DFT results

| Formula | Space group | Case | Functional | Calculated G0W0 band gap [eV] | expt. |
|---|---|---|---|---|---|
| chalcopyrite CdSiAs2 | - | - | G0W0@r2SCAN | 1.37 | band gap 1.6 eV (chalcopyrite, 298 K) |
| LaP3O9 | No. 20 | - | G0W0@r2SCAN | 9.13 | - |
| powellite (CaMoO4) | - | - | G0W0@r2SCAN | 5.72 | band gap 4.5 eV (tetragonal scheelite, single crystal, optical absorption) |
| Aurivillius-phase SrBi2Ta2O9 | No. 36 | - | G0W0@r2SCAN | 4.13 | band gap 3.94 eV (photoconductivity) |
| Ag2CdSiO4 | I-4 | - | G0W0@r2SCAN | 1.55 | - |
| Li2CaTiO4 | No. 121 | - | G0W0@r2SCAN | 7.27 | - |
| LiAcS2 | No. 14 | - | G0W0@r2SCAN | 3.66 | - |
| Mg2CdTe3 | No. 9 | atoms: as cut, against: water | G0W0@r2SCAN | 3.26 | - |